First-principles data

BaMoP2O8 (No. 12) (+2% [001] uniaxial strain) was studied in PBEsol+U, where its net magnetic moment μ equals 0.2 μB/atom.
EuBaHfTiO6 (No. 216) ((001) in-plane biaxial strain of -2%) was studied in DFT-PBE, where its net magnetic moment μ equals 0.7 μB/atom.
Within PBE+U, Cr3Co3O8 (No. 166) is found to have a net magnetic moment μ of 0.2 μB/atom.
FeSnS3 (No. 160) was studied in rev-vdW-DF2 (remark: not the ground state), where its net magnetic moment μ equals 0.3 μB/atom.
FeVO4 (No. 65) was studied in DFT (LDA), where its net magnetic moment μ equals 0.2 μB/atom.
Within DFT (LDA), an atomically thin sheet of VTe2 (uniaxially strained in-plane by +2.25%, normal to a shortest lattice vector) is found to have a net magnetic moment μ of 0.2 μB/atom.
Experimentally, NaCrSe2 (R-3m) has a saturation moment per atom of 0.75 μB (single crystal, in a saturating field, 2 K, SQUID magnetometry). Within revPBE, NaCrSe2 (R-3m) is found to have a net magnetic moment μ of 0.8 μB/atom.
Fe4AsP (No. 99) was studied in revPBE, where its net magnetic moment μ equals 0.0 μB/atom.
Fe7Co4Ni3 (P4/mmm) (at 16 GPa) was studied in DFT-PBEsol, where its net magnetic moment μ equals 1.9 μB/atom.
Within DFT-PBE, ScNiSb (F-43m) (on the lattice of ScPtSb) is found to have a net magnetic moment μ of 0.0 μB/atom.
Within SCAN, NiAs-type CrSb (P63/mmc) (+3.6% biaxial strain in the (10-10) plane) is found to have a net magnetic moment μ of 1.5 μB/atom.
KMnSnF7 (No. 63) was studied in DFT-r2SCAN, where its net magnetic moment μ equals 0.0 μB/atom.
AgCrS2 (R3m) (-4.5% biaxial strain in the (0001) plane, other dimensions held) was studied in DFT-PBEsol, where its net magnetic moment μ equals 0.7 μB/atom.
Within WC, NbFeCo3Cu3 (No. 115) is found to have a net magnetic moment μ of 0.6 μB/atom.
Within DFT-PBEsol, Fe2CoNiB4 (No. 6) (under +5.4% shear between [001] and [010]) is found to have a net magnetic moment μ of 0.1 μB/atom.
VMoSe2Te2 (No. 156) was studied in DFT (LDA), where its net magnetic moment μ equals 0.1 μB/atom.
Sr3MnTa2O9 (No. 164) was studied in DFT-r2SCAN, where its net magnetic moment μ equals 0.3 μB/atom.
In experiments on unstrained FeRh (CsCl-type, Pm-3m), the saturation moment per atom is 1.85 μB (polycrystal, 52.0 at.% Rh; high-temperature ferromagnetic phase, extrapolated to 0 K, magnetization). Within DFT-PBE, B2 FeRh (Pm-3m) (-1.5% biaxial strain in the (001) plane) is found to have a net magnetic moment μ of 2.1 μB/atom.
Within DFT-PBE, K2LiOs2O6 (R-3) (-2.4% uniaxial strain along [0001], other dimensions held) is found to have a net magnetic moment μ of 0.1 μB/atom.
Within PBE+U, Na2FeInF7 (Imma) is found to have a net magnetic moment μ of 0.0 μB/atom.
Within DFT-PBE, Mg7Mn (No. 225) (using the Mg7Ti cell parameters) is found to have a net magnetic moment μ of 0.5 μB/atom.
Ti3Ag (No. 221) ((001) in-plane biaxial strain of +1%) was studied in DFT-r2SCAN, where its net magnetic moment μ equals 0.0 μB/atom.
BaCrSTe (No. 25) was studied in DFT-PBEsol, where its net magnetic moment μ equals 1.0 μB/atom.
VS2 (Imma) was studied in PBE+D3(BJ), where its net magnetic moment μ equals 0.3 μB/atom.